crystal & space group & theory & remark & net moment [μB per atom] & experiment \\
\hline
CuSO4·5H2O & P-1 & vdW-DF3-opt2 & - & 0.05 & - \\
Magnéli phase W18O49 & - & optB88-vdW & - & 0.00 & - \\
NbMn2 & P6_3/mmc & optB86b-vdW & in its own antiferromagnetic order & 0.00 & - \\
L10 FePt & P4/mmm & vdW-DF3-opt2 & in its own antiferromagnetic order & 0.00 & net moment = 1.7 μB/atom \\
BaYb2CuO5 & Pnma & r²SCANh & - & 0.11 & - \\
alpha-Fe2SiO4 & - & r2SCAN meta-GGA & in its own antiferromagnetic order & 0.00 & - \\
spinel Co3S4 & - & MS2 & in its own antiferromagnetic order & 0.00 & - \\
1T-CrTe2 & - & BLYP & - & 0.83 & saturation moment per atom = 0.5667 μB \\
A-type Ce2O3 & - & PBE0 & in its own antiferromagnetic order & 0.00 & - \\
K2EuSiSe5 & P2_1/c & PBE+D3 & in its own antiferromagnetic order & 0.00 & - \\
C15 ZrFe2 & Fd-3m & PBE0 & - & 1.30 & saturation moment per atom = 1.04 μB (cubic Laves, polycrystal, 4.2 K, saturation magnetization) \\
magnetite (Fe3O4) & - & r²SCAN0 & - & 0.57 & saturation moment per atom = 0.5804 μB (5 K) \\